Calculated properties

Calculations on Y2RuZnC [P4/mmm, #123] with PET-OMat-S (machine-learned potential) yield an elastic constant C44 of 38.91 GPa, a Poisson's ratio (Hill average) of 0.272, a longitudinal speed of sound in a polycrystal of 5.417 km/s, a transverse speed of sound in a polycrystal of 3.034 km/s and an elastic Debye temperature of 376.0 K.
With HSE06+D3, we obtain for LaFCl2 [P63/mmc] (+0.8% biaxial strain in the (0001) plane) a strain normal to the (0001) plane of -0.539 %.
With PBEsol, we obtain for chalcopyrite copper indium sulfide [I-42d, #122] a volume of 20.8 Å³ per atom. In experiments on it, the volume is 21.04 Å³/atom (diffraction).
With HSE06, we obtain for Hf3SnO8 [P-4m2, #115] a theoretical band gap of 4.14 eV.
With PBEsol, we obtain for CaAu2Sn7 [I4/mmm] (+0.75% uniaxial strain along [001]) a volume of 25.6 Å³ per atom.
With PET-OMat-S (machine-learned potential), we obtain for ScCu2GeP [I4mm, #107] a bulk modulus of 109 GPa.
Calculations on YLuAl2O6 [P-3m1, #164] (+1% uniaxial strain along [1-100]) with PBEsol yield a hole mass (harmonic mean over directions) of 1.211 m_e, an energy relative to the unstrained cell of 0.589 meV/atom and a uniaxial stress, positive in tension of 1.794 GPa.
With r2SCAN, we obtain for Ga3AlBP5 [R3m, #160] a bulk modulus of 96 GPa.